Crystal & Space group & Case & Theory & Remark & Result & measured \\
\hline
NaAlSe2 & R-3m, No. 166 & - & BEEF-vdW & without LO-TO splitting & ω_max(Γ) 358 cm⁻¹ & - \\
AuNCO & R-3, No. 148 & under 4 GPa pressure & r2SCAN & - & softest optical mode frequency at q = 0 (negative if unstable) 19.69 cm⁻¹; ε∞ (isotropic average) 4.683; long-wavelength index of refraction (isotropic average) 2.164; ne − no 0.262 & - \\
Cs2HfBr6 & R-3m, No. 166 & - & LDA & doubtful: it includes the strain energy of another functional's geometry & formation energy -2.14 eV atom⁻¹ & Cs2HfBr6 (Fm-3m): formation enthalpy -1793 kJ/mol (298 K) \\
TiHfSb & I4/mmm, No. 139 & - & HSE06 & - & mean atomic volume 20.6 A^3/atom & - \\
EuAg2GaGe & I4mm & - & PBEsol & - & net magnetization 1.36 Bohr magnetons per atom & - \\
CdZn3S2Se2 & Amm2 & - & PBEsol & - & shear sound speed (polycrystalline) 2.282 km s⁻¹; Debye temperature (elastic) 271.4 K & - \\
Y2PdAg & P4/mmm, No. 123 & - & PBEsol & - & mean atomic volume 21.9 A^3/atom & - \\
Sr2NbO4 & I4/mmm & at 10 GPa & AM05 & - & mean atomic volume 13.8 A^3/atom & - \\
Sr2ZnIn3 & Cm, No. 8 & cell parameters taken from Sr2MgIn3 & r2SCAN & - & electron-phonon interaction constant lambda 0.363; electron MFP at 300 K 7.161 nm & - \\
ordered Ba1.5Sr0.5TeBr2 & Pm, No. 6 & - & HSE06+D3(BJ) & - & calculated band gap Eg 3.42 eV & - \\
BaZnOS & P3m1, No. 156 & - & optPBE-vdW & - & calculated band gap Eg 2.13 eV & BaZnOS (orthorhombic): band gap 3.9 eV \\
rutile WO2 & - & - & HSE06 & - & D(E) averaged from about 0.2 eV below to about 0.2 eV above EF 0.217 states/eV per atom & - \\
Tl4H2SeSBr2 & Pm & - & AM05 & doubtful: it includes the strain energy of another functional's geometry & formation energy -0.43 eV atom⁻¹ & - \\
MgMnGe & P4/nmm, No. 129 & - & PBEsol & - & D(E) averaged from about 0.4 eV below to about 0.4 eV above EF 0.550 states/eV per atom; spin polarization ratio near the Fermi energy -11.72 %; largest normal-mode wavenumber at the simulation cell's Brillouin-zone center 299.4 cm⁻¹; max. atomic spin moment ms 2.073 μB & ordered moment 2.9 μB (powder, for Mn, 2 K, neutron diffraction) \\
Al6GaN3As4 & R3m, No. 160 & - & rVV10 & - & mean atomic volume 17.8 A^3/atom & - \\
1T-MoTe2 & P-3m1, No. 164 & - & rVV10 & without LO-TO splitting & ω_max(Γ) 235 cm⁻¹ & MoTe2 (P63/mmc): highest zone-centre phonon 290 cm⁻¹ (micro-Raman) \\
HfMnGa & I4mm, No. 107 & - & PBEsol & - & mean atomic volume 15.0 A^3/atom & - \\
BeCd3S2Se2 & R3m, No. 160 & - & HISS & - & calculated smallest valence-to-conduction band gap at the same k-point 1.300 eV & - \\
SnGePb & P3m1, No. 156 & - & rVV10 & - & mean atomic volume 35.2 A^3/atom & - \\
NaInO2 & R3m, No. 160 & - & HSE06 & - & calculated smallest valence-to-conduction band gap at the same k-point 3.438 eV & NaInO2 (rhombohedral delafossite, R-3m): band gap 3.9 eV (powder, diffuse reflectance spectroscopy) \\
ZnPb4SSe4 & Imm2, No. 44 & - & HSE06 & - & calculated band gap Eg 0.66 eV & - \\
TiAgCu4 & F-43m & - & EAM (force field) & - & polycrystalline P-wave velocity 4.639 km s⁻¹; shear sound speed (polycrystalline) 2.395 km s⁻¹; Debye temperature (elastic) 332.3 K & - \\
ordered SrMo0.5W0.5O3 & P-1, No. 2 & - & LDA+U & - & calculated band gap Eg 0.00 eV & - \\
MgAg2SnS4 & I-4, No. 82 & - & vdW-DF-cx & - & formation energy -0.65 eV atom⁻¹ & - \\